DFT-PBEsol run on tetragonal ZrTi₃O₈ [I4̄2m] finished: volumetric mass density = 4.960 g/cm^3, mean nearest-neighbour distance = 1.898 Å, a-axis length = 4.844 Å, c = 10.35 Å, average distance from Zr to its 4 nearest neighbors = 2.074 Å, average distance from Ti to its 4 nearest neighbors = 1.892 Å
mBJ run on YScSi2O7 [C2], neutral Si interstitial, 33-atom cell finished: theoretical HOMO-LUMO gap = 2.537 eV
DFT-PBEsol run on monoclinic PtSeS [P2₁/c] finished: volumetric mass density = 7.858 g/cm^3, mean nearest-neighbour distance = 2.291 Å, a-axis length = 5.640 Å, unit-cell edge length b = 8.293 Å, c = 5.532 Å, lattice angle β of the conventional cell = 90.88 deg
PET-OMat-S (machine-learned potential) run on rhombohedral GST124 (GeSb₂Te₄) [R3m], Al-for-Ge substitution, site fraction 1/4 (remark: doubtful: it includes the strain energy of another functional's geometry) finished: substitution energy = -0.29 eV
PBE+D3(BJ) run on monoclinic ZrSnS₄ [C2/m], ultrathin sheet, 3L finished: ionization potential (IP) = 6.49 eV
AM05 run on orthorhombic GeSiO₄ [Cmmm], Ti-for-Ge substitution, site fraction 1/4 finished: theoretical largest E_g near the Fermi energy = 1.806 eV, theoretical HOMO-LUMO gap = 1.806 eV
DFT-PBE run on orthorhombic InAlGaN₃ [Pmm2], neutral Ga vacancy, supercell of 24 atoms finished: average outward displacement of the defect's nearest neighbors = 0.257 Å, largest displacement of a host atom = 0.346 Å
DFT-PBE run on Ag, (111) film, about 7 Å thick (remark: doubtful) finished: N(E) within ~0.2 eV of E_F = 0.308 states/eV per atom
TPSS run on rhombohedral Ca₂P [R3̄m], biaxially strained by -1% in the (0001) plane finished: N(E) within ~0.4 eV of E_F = 0.489 states/eV per atom
PBEsol+D3(BJ) run on triclinic Rb₂Au₂I₃Cl₃ [P1] (remark: doubtful: it includes the strain energy of another functional's geometry) finished: RbAuI₃–RbAuCl₃ mixing energy (C2/m endmembers as reference) = 3.634 meV per atom
DFT-PBE run on cubic NiAg [Pm3̄m] finished: net magnetic moment μ = 0.10 μ_B/atom
DFT-PBEsol run on orthorhombic TiWSi₄ [Amm2], (0 1 0) surface, film thickness 5.0 Å finished: work function Φ = 4.73 eV
DFT-PBE run on monoclinic hafnium titanate (HfTiO₄) [C2/m], neutral Hf vacancy, supercell of 36 atoms (remark: doubtful: the moment doesn't fit the electron count, so bands are partly filled on this k-mesh) finished: total spin magnetic moment of the cell = 2.296 μ_B, maximum atom-resolved spin moment = 0.854 μ_B
AM05 run on Nb2CN [R-3m], Ti substituting for Nb, 25% Ti finished: N(E) within ~0.4 eV of E_F = 0.350 states/eV per atom
DFT-PBEsol run on cubic Si₇C [P4̄3m], neutral Si-on-C antisite, supercell of 32 atoms finished: N(E) within ~0.4 eV of E_F = 0.066 states/eV per atom
SevenNet-0 (machine-learned potential) run on NaCl-type zirconium monoarsenide, neutral interstitial Zr, 32-atom supercell, Zr-rich conditions finished: energy of formation = 3.81 eV
DFT-PBE run on monoclinic In₃Al₄PAs₆ [Cm] finished: electron band mass = 0.06 mₑ
DFT-PBEsol run on tetragonal AuNiSn [I4/mmm] finished: formation energy = -0.16 eV per atom
HSE06@PBE run on trigonal MgCd₂Te₃ [P3m1] finished: theoretical electronic band gap = 1.68 eV
HSE06@PBE run on ST12 germanium, (0 0 1) surface, H-terminated 7.0 Å slab finished: theoretical direct gap E_g,dir = 2.220 eV
MACE-MPA-0 (machine-learned potential) run on MgZn5GaAl3O12 [Cm] finished: formation energy = -2.20 eV per atom
r2SCAN+D3(BJ) run on 2H-WSSe, ultrathin sheet, 2L finished: theoretical electronic band gap = 1.08 eV [observed: WSSe (P3m1): optical gap = 1.84 eV (film, 1 layer, photoluminescence band centre)]
PBE0@PBE run on α-zirconium nitride iodide, ultrathin sheet, 2L finished: ionization potential (IP) = 6.79 eV
DFT-r2SCAN run on GaAlSb2 [R3m], (11-20) surface, 8.8 Å film finished: ionization potential (IP) = 4.93 eV